[PBEsol] In4N3P (P-43m, no. 215), S(P), substitution level 1/4 (remark: doubtful): ΔE_sub = -1.4 eV
[PET-OMat-S (machine-learned potential)] HfVO4 (Pc, no. 7): B0 = 203 GPa
[PBE0@PBE] Sn3SiO8 (Cmmm), N substituting for O (next to 1 Si and 2 Sn), 1 in 16: theoretical largest spacing between adjacent energy levels near the Fermi level = 3.395 eV, theoretical HOMO-LUMO energy gap ΔEHL = 3.395 eV, net spin magnetisation per cell = 1 Bohr magnetons, maximum spin magnetic moment on a single atom = 0.306 Bohr magnetons
[HSE06] ordered Mg0.75Zn0.25O (Pm-3m, no. 221): theoretical bandgap = 4.0 eV
[PET-OMAD-S (machine-learned potential)] Ti8V2C3N3 (P3m1, no. 156): atomic volume = 11 A^3/atom
[PBE] ordered Ge0.5Si0.5O2 (F222, no. 22): formation energy from the elements = -2.2 eV per atom
[PBEsol] ordered Hf0.5Ti0.5O2 (Pc, no. 7), neutral V(O) (next to 2 Hf and 2 Ti), calculated in a cell of 24 atoms: mean outward NN displacement Δr around the defect = 0.018 Å, largest displacement magnitude among host-lattice atoms = 0.470 Å
[LDA] TiO2-II (Pbcn), (001) surface, 7.3 Å film: valence band maximum below the vacuum level = 6.9 eV; vs experimental value: TiO2 (P42/mnm): ionisation energy 7.36 eV (single crystal, (001) face, photoelectron spectroscopy)
[optB88-vdW] zinc-blende InSb (110), d_slab = 9.2 Å: conduction band minimum below the vacuum level = 3.8 eV; vs experimental value: electron affinity 4.59 eV (single crystal, (110) face, photoelectric threshold minus gap)
[rev-vdW-DF2] NbSeTe (P63mc, no. 186), 2D form, 1 ML: density of electronic states g(E) within roughly 0.2 eV on either side of the Fermi level = 1.036 states/eV per atom
[WC] GaAl5P3As3 (P3m1, no. 156): formation energy from the elements = -0.5 eV per atom
[SevenNet-0 (machine-learned potential)] LaSi2TaO8 (I-4m2, no. 119): stiffness matrix element C44 = 44.01 GPa
[PBEsol] TaGa2Al, (100)-cut slab, ≈8 Å thick, Al → Sn substitution at the outermost Al sites: mean NN distance = 2.700 Å, distance between the outermost atomic planes = 6.216 Å, substituent–host nearest-neighbor distance in the film = 2.848 Å
[r²SCAN] alpha-quartz GeO2 (P3221), (0001) surface, 7.6 Å film: valence band maximum below the vacuum level = 8.6 eV
[PBEsol] ordered Sn0.5Ge0.25Si0.25O2 (C2, no. 5): lattice parameter a = 7.041 Å, unit-cell parameter b = 7.027 Å, unit cell dimension c = 7.669 Å
[LDA] ordered InP0.25As0.75 (Pmm2, no. 25), neutral F(i), calculated in a cell of 32 atoms: largest displacement magnitude among host-lattice atoms = 0.198 Å
[PET-MAD-S 1.6 (machine-learned potential)] HfTeF2 (P4/mmm): atomic volume = 24 A^3/atom
[r²SCAN] ordered HfSn0.5Ge0.5O4 (Immm, no. 71) (remark: doubtful: it includes the strain energy of another functional's geometry): mixing enthalpy with respect to Cmmm HfSnO4 and Cmmm HfGeO4 = 5.049 meV per atom
[HSE06@PBE] InGaSe2 (P63mc), sheet, 4 layers: theoretical direct band gap = 1.227 eV
[r2SCAN+D3(BJ)] Cs2NaGaCl6 (R-3m) (remark: doubtful: it includes the strain energy of another functional's geometry): formation energy from the elements = -2.0 eV per atom
[MACE-MPA-0 (machine-learned potential)] Ti3Ta3C4N2 (P4mm, no. 99), neutral V(C) (site 3 of 4), pure-element reservoirs, 48-atom supercell: formation energy = 0.6 eV
[PBE] GaAlInH9 (P3m1, no. 156): atomic volume = 12 A^3/atom
[PBE] ordered KTa0.5Nb0.5O3 (Fm-3m, no. 225), neutral V(O), pure-element reservoirs, 30-atom supercell: formation energy = 5.0 eV
[PBE] ordered Ba0.5Sr0.5F2 (100) (Pmn21, no. 31), d_slab = 4.0 Å: mean NN distance = 2.437 Å, vertical distance between the film's topmost and bottommost nuclei = 2.614 Å, shortest interatomic contact = 2.393 Å
[LDA] ordered BaZr0.5Ti0.5O3 (P4mm, no. 99), neutral V(O) (next to 2 Zr), calculated in a cell of 40 atoms (remark: doubtful: the moment doesn't fit the electron count, so bands are partly filled on this k-mesh): net spin magnetisation per cell = 0.680 Bohr magnetons, maximum spin magnetic moment on a single atom = 0.035 Bohr magnetons
[PBEsol] WMoGeSi3 (Amm2), (010) surface, 4.6 Å film: WF = 4.5 eV
[r²SCAN] ordered Sn0.125Si0.375Ge0.5 (Amm2, no. 38), neutral H(i), pure-element reservoirs, 32-atom supercell (remark: doubtful: it includes the strain energy of another functional's geometry): formation energy = 1.4 eV
[r²SCAN] Mg2ZnCd3O6 (Cm, no. 8), Ni(Cd) (site 2 of 3), substitution level 1/6: net spin magnetisation per cell = 2 Bohr magnetons, maximum spin magnetic moment on a single atom = 1.560 Bohr magnetons
[PBEsol] Ga3Al3PSb5 (P3m1, no. 156), neutral V(Ga) (site 2 of 3), calculated in a cell of 36 atoms (remark: doubtful): net spin magnetisation per cell = 0.000 Bohr magnetons, maximum spin magnetic moment on a single atom = 0.000 Bohr magnetons
[PW91] Ge2Si9C (P3m1, no. 156), neutral V(Si) (site 8 of 9), pure-element reservoirs, 48-atom supercell (remark: doubtful: it includes the strain energy of another functional's geometry): formation energy = 1.5 eV
[PET-OMat-S (machine-learned potential)] CuAu-ordered AlGaN2 (P-4m2), Ge substituting for N, 1 in 16: ΔE_sub = 6.3 eV
[r²SCAN] LiH (Fm-3m, no. 225), Ni(Li), 12.5% Ni doping: average of the 6 shortest interatomic distances from the doping site = 1.799 Å